DFT results

| crystal | symmetry | system | functional | remark | result | lab value |
|---|---|---|---|---|---|---|
| Au₃Cu₅Sn₈ | #6 | +3% axial strain in the [001] direction | WC | - | computed Eg 0.00 eV | - |
| AgCuAu₂Sn₂ | #63 | -1.2% (001) biaxial strain | PET-OMat-S (machine-learned potential) | - | strain energy per atom 1.836 meV atom⁻¹; average in-plane stress (tensile positive) -1.217 GPa | - |
| TaSi₄C₅ | #156 | - | PET-OMat-S (machine-learned potential) | - | cell volume per atom 11.2 Å³/atom | - |
| antifluorite sodium selenide | #225 | +1% (110) biaxial strain | GLLB-SC | - | electron band mass 0.31 m_e | - |
| Pb₃Zr₂O₇ | #139 | - | r2SCAN+rVV10 | - | formation enthalpy -2.43 eV atom⁻¹ | - |
| LN | #38 | - | LDA | - | computed Eg 2.39 eV | LiNbO3 (trigonal, R3c): band gap = 4.2 eV (single crystal) |
| SrZr₃O₆ | #155 | - | PBEsol | - | formation enthalpy -3.05 eV atom⁻¹ | - |
| rock-salt LiCl | Fm-3m | +2% biaxial strain in the (001) plane | HSE06@PBE | - | computed Eg 7.61 eV | unstrained LiCl (rock-salt, Fm-3m): band gap = 9.5 eV (approximate) |
| Sn₃PbS₂Se₂ | - | nanosheet, both in-plane lattice constants changed by -0.75% | PBEsol | - | average nearest-neighbor distance 2.660 angstrom; vertical distance between the top and bottom atoms 2.877 angstrom; smallest first-neighbour distance of lead 2.680 angstrom; d_max from Pb to its first coordination shell 3.018 angstrom | - |
| KAu₅ | #191 | - | MACE-MPA-0 (machine-learned potential) | without LO-TO splitting | highest-frequency Γ mode without LO–TO splitting 154 cm^-1 | - |
| Pd₂NCl | #115 | at the lattice parameters of Pt₂NCl | LDA | - | computed Eg 0.00 eV | - |
| HfNb2CN2 | P3m1 | - | MACE-MPA-0 (machine-learned potential) | - | single-crystal elastic constant C44 171.2 GPa; νH 0.322; polycrystalline longitudinal sound velocity 6.958 km s⁻¹; shear sound speed (polycrystalline) 3.563 km s⁻¹; Debye temperature (elastic) 529.2 K | - |
| bismuth-IV | - | +1% (100) biaxial strain | PBEsol | - | length of lattice vector a 11.20 angstrom; lattice parameter b 6.730 angstrom; lattice constant c 6.598 angstrom; density ρ 11.16 g cm⁻³; average nearest-neighbor distance 3.299 angstrom; smallest first-neighbour distance of bismuth 3.260 angstrom | Bi (Cmce): a = 4.53, c = 4.87 Å (film, 1 layer, 295 K, STM, on the paper's own axes); unstrained Bi (arsenic structure, R-3m): density = 9.75 g/cm³ |
| SiSn | P3m1 | +2% biaxial strain in the (11-20) plane | GFN1-xTB (tight binding) | - | strain energy per atom 6.686 meV atom⁻¹; average in-plane stress (tensile positive) 1.902 GPa | - |
| Ge₂SbGaTe₅ | #156 | - | LDA | - | density of electronic states g(E) within roughly 0.2 eV on either side of the Fermi level 0.298 states/eV per atom | - |
| NaMnBi | #129 | +0.75% (110) biaxial strain | PBE | - | electron band mass 1.23 m_e | - |
| hexagonal La2O3 | P-3m1 | -1% biaxial strain in the (0001) plane | PBEsol | - | strain perpendicular to the (0001) plane 1.288 % | - |
| Ti₂NbCo₂Al₃ | #25 | -2.4% axial strain in the [100] direction | PBE | - | cell volume per atom 14.6 Å³/atom | - |
| GeSi₄C₄Sn | #156 | ε_biax = +2% in the (101̄0) plane, all other strains zero | r²SCAN | doubtful | strain energy per atom 12.90 meV atom⁻¹ | - |
| MoReS₃Se | - | nanosheet | PBE | - | density of electronic states g(E) within roughly 0.2 eV on either side of the Fermi level 0.554 states/eV per atom | - |
| HfZrN₂ | #59 | - | PBEsol | - | density of electronic states g(E) within roughly 0.4 eV on either side of the Fermi level 0.253 states/eV per atom; total-energy difference E − E(ordered P6̄m2) -1.278 meV atom⁻¹ | - |
| ReWS4 | Pm | +3% uniaxial strain along [100] | PBE+D3(BJ) | - | d_max from Re to its first coordination shell 2.410 angstrom; average strain perpendicular to the loading direction -0.747 % | - |
| In₂GaAlO₆ | #146 | +4.5% (101̄0) biaxial strain | PBEsol | - | lattice constant c 14.37 angstrom; density ρ 6.122 g cm⁻³; average nearest-neighbor distance 1.989 angstrom; smallest first-neighbour distance of aluminum 1.911 angstrom; d_max from Al to its first coordination shell 2.064 angstrom; strain perpendicular to the (101̄0) plane -3.458 % | - |
| WGeSi₂O₈ | #12 | - | PET-MAD-S 1.6 (machine-learned potential) | - | bulk modulus B 257 GPa | - |